rhombohedral Ba1 P6 Pt4 (R-3, no. 148); r2SCAN; cell volume per atom 17.9 Å^3/atom
triclinic Ag1 Lu11 O28 Ta4 (P1, no. 1), spin-restricted; r2SCANh; cell volume per atom 12.6 Å^3/atom
monoclinic Cu1 N2 S2 Zr2 (P2/m, no. 10); r2SCAN; ΔHf -1.39 eV/atom
BaHgSe2 (Pnma), (001) surface; the study of adsorption in HSE06 (starting from r2SCAN+rVV10's structures); HSE06 ΔE_ads(O) 1.86 eV; HSE06 ΔE_ads(S) 0.53 eV; E_ads(O) − E_ads(S) (HSE06) 1.33 eV
orthorhombic Bi4 Mo1 Ni1(101) slab (P2_12_12, no. 18); r2SCAN+rVV10; WF 4.13 eV
triclinic In7 O24 Pb1 Y8(11-1) slab (P-1, no. 2); r2SCAN; surface energy 1.22 J/m2
monoclinic Ca2 Ge1 O6 Ti1 (P2_1/c, no. 14); HSE06; computed energy gap 4.83 eV
Y3Sc2Ge3 (P63/mcm); r2SCAN (remark: the magnetic order is undecided); site magnetic moment (max.) 0.15 μB; magnetisation μ0M 0.04 T; spin polarization ratio at the Fermi energy (absolute value) 19 %; energy gain of the FM state over the most stable alternative spin configuration 3 meV per magnetic atom
orthorhombic Cu2 Mg1 O4 Si1 (Pmn2_1, no. 31); r2SCAN; ΔHf -1.93 eV/atom
B15PN16 (Cmc21); HSE06+D3; cell volume per atom 9.1 Å^3/atom
tetragonal O6 Sn1 Ti2 (I4_1/amd, no. 141); r2SCAN+rVV10; ΔHf -2.84 eV/atom
GaTa3Se6 (P6322), (0001) surface; r2SCAN; WF 4.74 eV
trigonal Al7 Ni4 Se2 (P-3m1, no. 164); r2SCAN; computed energy gap 0.00 eV
hexagonal N4 W1 Zn3 (P6_3mc, no. 186); HSE06; computed energy gap 3.93 eV; vs observed: N4 W1 Zn3 (Pmn21): band gap 4.0 eV (powder, diffuse reflectance)
(C3AsN3F8)3(C3AsN3IF7) (P1), (1-10) surface; r2SCAN+rVV10; surface energy 0.13 J/m2
rhombohedral C2 V3 (R-3c, no. 167); PBEsol; magnetic moment per atom 0.00 μ_B/atom
rhombohedral Ba2 Cu2 Si2 Y1(0001) slab (R-3m, no. 166); r2SCAN+rVV10; WF 2.98 eV
monoclinic Ag1 Ga1 P2 S6 (P2_1, no. 4); r2SCAN+rVV10; energy barrier for interlayer sliding 1.67 meV Å⁻²
B1 TaC, isolated Cu impurity; r2SCAN; dissolution energy of copper 2.40 eV; E_sol(Cu) at the solubility limit 2.40 eV; Cu impurity relaxation volume Ω_rel -0.2 Å³; excess of the dissolution enthalpy at saturation over its element-referenced value 0.00 eV
cubic Hf1 Ni3 (Pm-3m, no. 221); r2SCAN, from the Fermi surface; mean plasma frequency 2.45 eV
monoclinic Cu8 P2 S5(010) slab (Cm, no. 8); r2SCAN (remark: perhaps lowered by a distortion); surface energy 0.38 J/m2
Ti11RuO24 (C222); r2SCAN+U; density ρ 4.05 g/cm³; formation energy with respect to competing phases 33 meV per atom
triclinic Cu1 O6 V2 (P-1, no. 2); r2SCAN; magnetic moment per atom 0.00 μ_B/atom
cubic Al1 Mo2 W1 (Fm-3m, no. 225); r2SCAN; bulk modulus B0 238 GPa